Computed values

Task: estimate the GGA-PBE result for ScCdGaC2 (P-4m2).
Answer: lattice constant a 3.763 Å, lattice constant c 5.606 Å, density 5.252 g/cm³, mean distance to the nearest neighbour 2.346 Å and mean distance from Ga to its 8 nearest neighbours 2.505 Å

Task: estimate the GGA-PBE result for SiGe<sub>2</sub>N<sub>4</sub> (#11).
Answer: density 4.537 g/cm³, mean distance to the nearest neighbour 1.789 Å, lattice constant a 7.944 Å, lattice constant b 3.047 Å, lattice constant c 7.975 Å and β of the conventional cell 119.6 °

Q: What does GGA-PBE give for a Fe<sub>Ge</sub> center in ZnGeN<sub>2</sub> (#156) (1/9 substitution)?
A: The substitution energy is 0.7 eV.

Task: estimate the GGA-PBEsol result for the (110) surface of RuNiCu3 (I4mm) (3.6 Å film) (remark: doubtful).
Answer: magnetic moment 0.2 μB per atom

Task: estimate the DFT-LDA result for an atomically thin sheet of ordered MoSe<sub>0.5</sub>Te<sub>1.5</sub> (#6) (1 ML) (remark: doubtful).
Answer: work function 4.7 eV

Q: What does HSE06@PBE give for a sheet of monoclinic GaTe (C2/m) (1 layer)?
A: The calculated smallest direct gap is 1.768 eV.
In experiments on GaTe (C2/m), the band gap is 1.67 eV (nanostructure, 4 layers, room-temperature photoluminescence peak).

Task: estimate the HSE06@PBE result for the (110) surface of ZnO (F-43m) (4.8 Å film).
Answer: calculated smallest direct gap 3.170 eV
When bulk ZnO (zinc blende, F-43m) is measured, the band gap is 3.27 eV.

Q: What does PW91 give for beta-Si<sub>3</sub>N<sub>4</sub> (#176) (remark: doubtful: it includes the strain energy of another functional's geometry)?
A: The formation energy is -1.1 eV per atom.
As measured, it has a formation enthalpy of -1.226 eV/atom (powder, 298.15 K, fluorine combustion calorimetry).

Task: estimate the DFT-LDA result for a neutral Cu<sub>i</sub> center in NbWSe<sub>4</sub> (niobium tungsten selenide) (#187) (biaxial ε<sub>∥</sub> = -2.4% on (0001), 24 atoms/cell) (remark: doubtful).
Answer: density of states within about 0.4 eV of the Fermi level 0.324 states/eV per atom

Task: estimate the LAK result for a neutral Mo vacancy (site 2 of 2) in WMo3C4 (Pmm2) (32-atom cell, from the pure elements) (remark: doubtful: it includes the strain energy of another functional's geometry).
Answer: formation energy 5.8 eV

Task: estimate the revPBE result for Ti<sub>2</sub>ZrGeO<sub>8</sub> (#6).
Answer: calculated band gap 3.0 eV

Task: estimate the GGA-PBE result for Be (#63).
Answer: calculated band gap 0.0 eV
Experimentally, Be (α) has a band gap of 0 eV (a metal, no gap).

Task: estimate the PW91 result for the (010) surface of Co-Fe compound CoFe (#67) (film thickness 7.9 Å).
Answer: magnetic moment 2.2 μB per atom

Task: estimate the HSE06 hybrid DFT result for VNbO<sub>4</sub> (vanadium niobium oxide) (#44).
Answer: largest spin moment on one atom 1.357 μB

Q: What does PBE+D3(BJ) give for an atomically thin sheet of PtSnS<sub>2</sub>Se<sub>2</sub> (#6) (1 ML)?
A: The calculated smallest direct gap is 1.383 eV.

Q: What does GGA-PBE give for a (110) film of GaSb (about 11 Å thick)?
A: The electron affinity is 4.1 eV.

Task: estimate the r2SCAN meta-GGA result for SnPb<sub>2</sub>Se<sub>2</sub>Te(100) (#44) (film thickness 8.7 Å).
Answer: ionization energy 4.6 eV

Task: estimate the rVV10 result for a sheet of Mn2SbPSe6 (R3) (1 layer).
Answer: cleavage energy 0.4 J/m²

Q: What does PBE+D3(BJ) give for a neutral V<sub>Ga</sub> center (site 1 of 4) in InGa<sub>2</sub>Se<sub>3</sub> (indium gallium selenide) (#156) (36-site supercell) (remark: doubtful)?
A: The net spin moment of the cell is 0.105 μB and the largest spin moment on one atom is 0.004 μB.

Task: estimate the PBE+D3(BJ) result for Sb8S6TeSe5 (Pm).
Answer: electron effective mass 0.29 electron masses

Q: What does GGA-PBE give for ordered In<sub>0.8</sub>Ga<sub>0.2</sub>Sb(100) (#119) (film thickness 7.0 Å)?
A: The electron affinity is 4.3 eV.

Task: estimate the MACE-MPA-0 (machine-learned potential) result for the (110) surface of Li2AgSn (Fm-3m) (4.5 Å film).
Answer: surface energy 0.5 J/m²

Task: estimate the GGA-PBEsol result for ordered Sn<sub>0.1</sub>Si<sub>0.4</sub>Ge<sub>0.5</sub> (#8).
Answer: lattice constant a 6.930 Å, lattice constant b 20.01 Å and lattice constant c 4.001 Å

Task: estimate the r2SCAN meta-GGA result for Ti<sub>2</sub>TaPd<sub>3</sub>Ge<sub>3</sub> (titanium tantalum palladium germanide) (#38).
Answer: volume 16 Å³ per atom